LaAgMg3In2 [P-4m2] by HSEsol => density of states within about 0.4 eV of the Fermi level 0.369 states/eV per atom, shear modulus (Hill average) 35.61 GPa, Young's modulus (Hill average) 87.25 GPa, highest zone-centre vibration of the computed cell 238.4 cm⁻¹, energy of mixing from LaAgIn5 and LaAgMg5 in the P4/mmm structure -104.4 meV/atom, Poisson's ratio (Hill average) 0.225
AuAg [P4/nmm] by r2SCAN+D4 => density of states within about 0.2 eV of the Fermi level 0.282 states/eV per atom, mean Fermi velocity 11.86 10⁵ m/s
Ga5Al2As4Sb3 [R3m] by DFT-HSE06 => theoretical smallest direct gap 0.291 eV
Pd2AlGa [P4/mmm] by DFT-PBEsol => bulk modulus 168 GPa
ordered Ga0.75Al0.25N [R3m], uniaxially strained by -1.6% along [11-20] by r2SCAN+rVV10 => energy relative to the unstrained cell 2.794 meV/atom, uniaxial stress, positive in tension -5.093 GPa
Pb6Se5Te [C2/m] by HISS+SOC => theoretical band gap 0.3 eV
SrCO3 [R3m], uniaxially strained by -1.5% along [0001] by SCAN => volume 13 Å³/atom [lab value: unstrained SrCO3 (Pnma): volume 12.76 Å³/atom (diffraction)]
Zn6HgS6Se [R3m] by DFT-r2SCAN => lattice constant a 3.881 Å, lattice constant c 67.09 Å, density 4.920 g/cm³, mean distance to the nearest neighbour 2.347 Å
LiSn2I5 [C2] by DFT (LDA) => transverse speed of sound in a polycrystal 1.381 km/s, elastic Debye temperature 140.3 K
TaVWRu [P4mm], uniaxially strained by -3% along [110] by r2SCAN+D3(BJ) => theoretical band gap 0.0 eV
CsRbH4P2 [Pm] by r2SCAN+rVV10 => electron effective mass 0.68 m_e
BaGaAlSe4 [P4/nbm], +1.5% isotropic strain within the (001) plane by MACE-MPA-0 (machine-learned potential) => volume 31 Å³/atom
YGeBi [Cmcm] by PBEsol+U+D3(BJ) => volume 24 Å³/atom
ordered Zn0.75Cd0.25S [Pm-3m] by DFT (LDA) => volume 16 Å³/atom
In3B4P6As [R3m] by PET-OMat-S (machine-learned potential) => shear modulus (Hill average) 43.35 GPa, Young's modulus (Hill average) 111.3 GPa, elastic constant C11 125.0 GPa, elastic constant C12 36.25 GPa, elastic constant C13 73.64 GPa, elastic constant C33 206.4 GPa
rock-salt ZnS [Fm-3m] by TM => theoretical band gap 0.0 eV [lab value: ZnS (phase not stated): band gap 3.68 eV (300 K)]